Computed values

With r2SCAN, we obtain for YScAlN$_{3}$ [Cm, monoclinic] (under uniaxial strain of +3% in the [010] direction, other dimensions fixed) a calculated smallest direct gap of 1.414 eV. With PBEsol, we obtain for RuPd2Co3Si3 [Amm2] (+1.5% shear strain between [001] and [100]) a magnetic moment of 0.23 μB per atom. Calculations on TiGaO$_{3}$ [R3c, rhombohedral] with PBEsol yield a density of 5.387 g/cm³, a mean distance to the nearest neighbour of 1.943 Å, a lattice constant a of 5.095 Å, a lattice constant c of 13.62 Å and a mean distance from the Ti site to its 6 nearest neighbours of 2.035 Å. In the lab, Bi (R-3m) shows a volume of 35.39 Å³/atom (diffraction). Calculations on rhombohedral bismuth [R-3m, rhombohedral] with PBE yield a volume of 36.8 Å³ per atom. Calculations on BaTiO3 [Pm-3m] (on the lattice of PbTiO3) with PBEsol yield a mean distance to the nearest neighbour of 2.124 Å and a mean distance from the Ba site to its 12 nearest neighbours of 2.774 Å. With PBEsol, we obtain for Si$_{3}$CO$_{8}$ [C2, monoclinic] a shortest distance from O to its first shell of neighbours of 1.384 Å and a longest distance from O to its first shell of neighbours of 1.622 Å. Calculations on magnesium tin nitride (MgSnN$_{2}$) [P3m1, trigonal] with PBEsol+D3(BJ) yield a formation energy of -0.54 eV per atom. Calculations on Al$_{5}$P$_{4}$As [Imm2, orthorhombic] (under uniaxial strain of -3% in the [100] direction, other dimensions fixed) with PBEsol yield a calculated smallest direct gap of 1.036 eV. Calculations on IrCuAl [F-43m, cubic] with PBE yield a density of states within about 0.2 eV of the Fermi level of 0.472 states/eV per atom and a mean Fermi velocity of 4.781 10⁵ m/s. With PET-OMAD-S (machine-learned potential), we obtain for Ca$_{2}$CdGeO$_{5}$ [Pmm2, orthorhombic] (sheared by +3% between the [100] and [001] axes) an energy relative to the unstrained cell of 0.420 meV/atom and a shear stress of 0.210 GPa. Experimentally, ZnIn2S4 (P63mc) has a volume of 22.63 Å³/atom (diffraction). Calculations on hexagonal zinc indium sulfide [P6$_{3}$mc, hexagonal] with r2SCAN+rVV10 yield a volume of 22.7 Å³ per atom. With PBE, we obtain for Al$_{5}$Sb$_{3}$As$_{2}$ [I-4m2, tetragonal] a hole mass (harmonic mean over directions) of 0.186 m_e. Calculations on NbV [Pm-3m, cubic] (cell parameters taken from NbW) with PBEsol yield a mean distance to the nearest neighbour of 2.775 Å and a mean distance from the V site to its 8 nearest neighbours of 2.775 Å. When TiCu (P4/nmm) is measured, the formation enthalpy is -22.2 kJ/mol (powder, calorimetry). With r2SCAN, we obtain for TiCu [R-3m, rhombohedral] a formation energy of 0.15 eV per atom. With r2SCAN, we obtain for a sheet of TaWS$_{4}$ (biaxial in-plane strain ε = +3%) a density of states within about 0.2 eV of the Fermi level of 0.339 states/eV per atom. With PBE, we obtain for a sheet of bismuth telluride (Bi$_{2}$Te$_{3}$) an ionization energy of 5.44 eV.